LDA run on Al2GaAs3 (I-4m2, No. 119) (remark: without LO-TO splitting) finished: highest optical phonon frequency at Γ = 390 cm^-1
GGA-PBEsol run on potassium tantalate (Pm-3m, No. 221) (remark: without LO-TO splitting) finished: highest optical phonon frequency at Γ = 533 cm^-1 [experimental value: highest zone-centre phonon = 838 cm⁻¹ (cubic perovskite, 232 K, infrared reflectance)]
LDA run on Ga2Ir (P4/mmm, No. 123) (remark: without LO-TO splitting) finished: highest optical phonon frequency at Γ = 251 cm^-1
r²SCAN run on rock salt lithium bromide (Fm-3m, No. 225), +1.8% shear strain between [001] and [110] (remark: without LO-TO splitting) finished: highest optical phonon frequency at Γ = 159 cm^-1 [experimental value: LiBr (Fm-3m): highest zone-centre phonon = 171 cm⁻¹ (film, 295 K, far-infrared transmission minimum)]
CHGNet 0.3.0 (machine-learned potential) run on Re2MoO9 (Cmmm, No. 65) (remark: without LO-TO splitting) finished: highest optical phonon frequency at Γ = 727 cm^-1
GGA-PBE run on BaSrF4 (P4/mmm), +2% biaxial strain in the (100) plane, other dimensions held (remark: without LO-TO splitting) finished: highest optical phonon frequency at Γ = 309 cm^-1
MACE-MPA-0 (machine-learned potential) run on Ru7Si4 (P-6m2, No. 187) (remark: without LO-TO splitting) finished: highest optical phonon frequency at Γ = 409 cm^-1
SevenNet-l3i5 (machine-learned potential) run on ordered Sc0.25Ga0.75N (Pm-3m, No. 221), +1% biaxial strain in the (110) plane (remark: without LO-TO splitting) finished: highest optical phonon frequency at Γ = 541 cm^-1
SevenNet-l3i5 (machine-learned potential) run on B2 VRu (Pm-3m, No. 221) (remark: without LO-TO splitting) finished: highest optical phonon frequency at Γ = 48 cm^-1
Tersoff (force field) run on ordered Si0.625Ge0.375 (P-43m, No. 215), at 1 GPa (remark: without LO-TO splitting) finished: highest optical phonon frequency at Γ = 505 cm^-1
GGA-PBEsol run on YSc2InN4 (I4/mmm, No. 139) (remark: without LO-TO splitting) finished: highest optical phonon frequency at Γ = 540 cm^-1
GGA-PBE run on tetragonal germanium dioxide (remark: without LO-TO splitting) finished: highest optical phonon frequency at Γ = 786 cm^-1 [experimental value: highest zone-centre phonon = 870 cm⁻¹ (rutile, single crystal, nonpolarized backscattering Raman)]
PET-MAD-S 1.6 (machine-learned potential) run on YScAlN3 (P3m1) (remark: without LO-TO splitting) finished: highest optical phonon frequency at Γ = 705 cm^-1
PET-OMat-S (machine-learned potential) run on ordered MgS0.25Te0.75 (P-4m2, No. 115), +0.75% biaxial strain in the (001) plane (remark: without LO-TO splitting) finished: highest optical phonon frequency at Γ = 300 cm^-1
GFN1-xTB (tight binding) run on ordered In0.5Al0.5P (P-4m2, No. 115), -2% uniaxial strain along [001] (remark: without LO-TO splitting) finished: highest optical phonon frequency at Γ = 371 cm^-1
GGA-PBE run on MgHgZn2O4 (P3m1, No. 156), +4.5% shear strain between [0001] and [1-100] (remark: without LO-TO splitting) finished: highest optical phonon frequency at Γ = 557 cm^-1
MACE-MPA-0 (machine-learned potential) run on tantalum pentoxide (Cmmm, No. 65) (remark: without LO-TO splitting) finished: highest optical phonon frequency at Γ = 809 cm^-1
PET-MAD-S 1.6 (machine-learned potential) run on antimony selenide, sheet (remark: without LO-TO splitting) finished: highest optical phonon frequency at Γ = 205 cm^-1
GGA-PBEsol run on LaBe (Pm-3m, No. 221) (remark: without LO-TO splitting) finished: highest optical phonon frequency at Γ = 307 cm^-1
WC run on GaAlNP (R3m, No. 160) (remark: without LO-TO splitting) finished: highest optical phonon frequency at Γ = 555 cm^-1
PET-OMat-S+D3(BJ) (machine-learned potential) run on Bi2In4SeTe8 (Cm, No. 8) (remark: without LO-TO splitting) finished: highest optical phonon frequency at Γ = 157 cm^-1
GGA-PBEsol run on lanthanum copper oxysulfide (P4/nmm, No. 129), +2% biaxial strain in the (001) plane, other dimensions held (remark: without LO-TO splitting) finished: highest optical phonon frequency at Γ = 445 cm^-1
LDA run on tin dioxide (P4_2/nmc, No. 137) (remark: without LO-TO splitting) finished: highest optical phonon frequency at Γ = 720 cm^-1 [experimental value: SnO2 (rutile, P42/mnm): highest zone-centre phonon = 782 cm⁻¹ (single crystal, B2g, Raman active)]
WC run on RuPt (P4/mmm, No. 123), +0.8% biaxial strain in the (001) plane (remark: without LO-TO splitting) finished: highest optical phonon frequency at Γ = 207 cm^-1
PET-OMat-S (machine-learned potential) run on PdAu2Cu3Sn2 (Pm, No. 6) (remark: without LO-TO splitting) finished: highest optical phonon frequency at Γ = 183 cm^-1
CHGNet 0.3.0 (machine-learned potential) run on CoAl3 (Pm-3m), -1.5% uniaxial strain along [111] (remark: without LO-TO splitting) finished: highest optical phonon frequency at Γ = 351 cm^-1
GGA-PBE run on Al3P2As (P3m1) (remark: without LO-TO splitting) finished: highest optical phonon frequency at Γ = 426 cm^-1
GGA-PBEsol run on Hf4C3Si (P6_3/mmc, No. 194) (remark: without LO-TO splitting) finished: highest optical phonon frequency at Γ = 660 cm^-1
PET-OMat-S (machine-learned potential) run on Fe6Co (C2/m, No. 12) (remark: without LO-TO splitting) finished: highest optical phonon frequency at Γ = 300 cm^-1
rSCAN run on B2 CoAl (Pm-3m) (remark: without LO-TO splitting) finished: highest optical phonon frequency at Γ = 346 cm^-1
AM05 run on rock salt silver bromide, +0.5% biaxial strain in the (111) plane (remark: without LO-TO splitting) finished: highest optical phonon frequency at Γ = 84 cm^-1 [experimental value: unstrained AgBr (Fm-3m): highest zone-centre phonon = 85 cm⁻¹ (25 K, far-infrared reflection)]
MACE-MPA-0 (machine-learned potential) run on CrCoSeTe (P3m1, No. 156) (remark: without LO-TO splitting) finished: highest optical phonon frequency at Γ = 178 cm^-1